First-principles data

rhombohedral ZnTlGaO4 (space group R3m); HSE06; calculated band gap: 1.92 eV
hexagonal Mg2ZnO3 (space group P6_3mc); HSE06; calculated band gap: 3.83 eV
tetragonal EuSrVO4 (space group I4mm), -2% [100] uniaxial strain; GGA-PBEsol; calculated band gap: 0.00 eV
cubic lithium oxide bromide (Li3OBr) (space group Pm-3m), in the unit cell of Li3OCl; GW (G0W0 from PBE); calculated band gap: 6.47 eV
monoclinic SnGeSeTe (space group Pm), +1.8% shear deformation between [100] and [010]; LDA; calculated band gap: 0.21 eV
Hf3SnO8 (space group P-4m2); GW (G0W0 from PBEsol); calculated band gap: 4.24 eV
WMoTe4, 2D slab; HSE06; calculated band gap: 1.73 eV
rhombohedral EuSrAsI (space group R3m), +2.25% shear deformation between [1-100] and [0001]; HSEsol; calculated band gap: 0.97 eV
simple cubic elemental tin; WC+SOC; calculated band gap: 0.00 eV; vs experimental value: Sn (α (gray tin)): band gap 0.0 eV
rhombohedral CdZnSn2O6 (space group R3); GGA-PBE; calculated band gap: 1.32 eV
Sb2Ge3O9, sheet, +1.5% uniaxial strain in its plane, at right angles to a shortest lattice vector; PBE0@PBE; calculated band gap: 6.32 eV
tetragonal RbPbBr2I (space group P4/mmm); HSE06; calculated band gap: 2.03 eV
trigonal GaAl3N4 (space group P3m1), +0.8% [0001] uniaxial strain; GW (G0W0 from PBE); calculated band gap: 4.93 eV; vs experimental value: Al0.75Ga0.25N (alloy, wurtzite, P63mc): band gap 5.25 eV (film, 300 K, deep-UV photoluminescence)
trigonal NbZrN2 (space group P3m1), +2.25% shear deformation between [0001] and [1-100]; r2SCAN+rVV10; calculated band gap: 0.00 eV
tetragonal InPS4 (space group I-4), (100)-plane biaxial strain: -1.5%; GLLB-SC; calculated band gap: 4.03 eV; vs experimental value: unstrained InPS4 (I-4): band gap 3.44 eV
Ag2GaAlO4 (space group P-3m1); HSE06; calculated band gap: 2.50 eV